DFT results

CsTiTeSe (space group Cc) by r2SCAN+SOC -> maximum spin magnetic moment on a single atom 0.897 μB, largest absolute orbital contribution to an atom's magnetic moment 0.006 μB
tetragonal InPt2Pu2(100) slab (space group P4/mbm), 3.8 Å film by PBEsol (remark: not the ground state; doubtful: the result may have an error that comes from the set-up or the analysis) -> maximum spin magnetic moment on a single atom 4.986 μB
monoclinic CrBaSeO6 (space group C2) by LDA -> maximum spin magnetic moment on a single atom 1.732 μB
CaCu3O4 (space group Cmmm) by mBEEF -> maximum spin magnetic moment on a single atom 0.560 μB
rhombohedral AlCoF6 (space group R-3) by HSE06 -> maximum spin magnetic moment on a single atom 3.357 μB
KTaO3 (space group C2/m), neutral Li interstitial, 30-atom cell by PBEsol (remark: doubtful: differences from other cells or methods may come from unequal k-meshes, smearings or other settings) -> maximum spin magnetic moment on a single atom 0.103 μB
tetragonal AlAu3Mn2(110) slab (space group P4mm), 4.8 Å film by HSE06 -> maximum spin magnetic moment on a single atom 4.532 μB
tetragonal V2ZnO4 (space group I4_1/amd) by HSEsol (remark: not the ground state) -> maximum spin magnetic moment on a single atom 1.643 μB [experiment: ordered moment = 0.65 μB (for V, 1.8 K, neutron powder diffraction)]
Fe2Co3, (0001) film, about 8 Å thick ({111} on the underlying cubic axes) by HSE06 -> maximum spin magnetic moment on a single atom 3.248 μB
orthorhombic Sn2Ge3SiN8 (space group Imm2), Vac_{Sn}⁰ center, 28-atom cell by r2SCAN (remark: doubtful) -> maximum spin magnetic moment on a single atom 0.557 μB
scheelite-type LuVO4 (space group I41/a), Ge substituting for O, 1 in 16 by PBEsol (remark: doubtful: differences from other cells or methods may come from unequal k-meshes, smearings or other settings) -> maximum spin magnetic moment on a single atom 1.028 μB
monoclinic VTi2HfSe8 (space group P2/m), 2D slab, 2 layers by HISS -> maximum spin magnetic moment on a single atom 1.832 μB
GdNiO3 (space group R-3c), Sr substituting for Gd, 1 in 8 by PBEsol -> maximum spin magnetic moment on a single atom 6.862 μB
V2AlF9 (space group P-3m1) by r2SCAN -> maximum spin magnetic moment on a single atom 1.647 μB
tetragonal NiCoV2Si2 (space group P-4m2) by optPBE-vdW (remark: doubtful) -> maximum spin magnetic moment on a single atom 0.000 μB
tetragonal NiTiBaAs2(100) slab (space group I-4m2), 10.0 Å film by r2SCAN+rVV10 -> maximum spin magnetic moment on a single atom 0.618 μB
triclinic Ga2MnS3Te (space group P1) by r2SCAN -> maximum spin magnetic moment on a single atom 4.361 μB
lithium niobate-type ZnGeO3, Re_{Ge} center, 1 in 8 by HSE06 (remark: doubtful: differences from other cells or methods may come from unequal k-meshes, smearings or other settings) -> maximum spin magnetic moment on a single atom 1.738 μB
HfCrRuAl (space group F-43m), (110) surface, 11.0 Å film by HSE06 -> maximum spin magnetic moment on a single atom 3.605 μB
tetragonal NbNiO4(110) slab (space group I4_1md), 9.3 Å film by HSE06 -> maximum spin magnetic moment on a single atom 1.026 μB
tetragonal AgAu4Mn(101) slab (space group P4/mmm), 9.4 Å film by PBEsol (remark: not the ground state) -> maximum spin magnetic moment on a single atom 4.038 μB
cubic ReNaF6(001) slab (space group Fm-3m), 4.2 Å film by HSE06 -> maximum spin magnetic moment on a single atom 1.116 μB
monoclinic TaTiO4(001) slab (space group P2/c), 10.0 Å film by PBEsol+U -> maximum spin magnetic moment on a single atom 0.910 μB
orthorhombic Cs2Sb (space group Pnma), Vac_{Sb}⁰ center (11-fold site), 48-atom cell by r2SCAN+rVV10 (remark: doubtful: the result may have an error that comes from the set-up or the analysis) -> maximum spin magnetic moment on a single atom 0.060 μB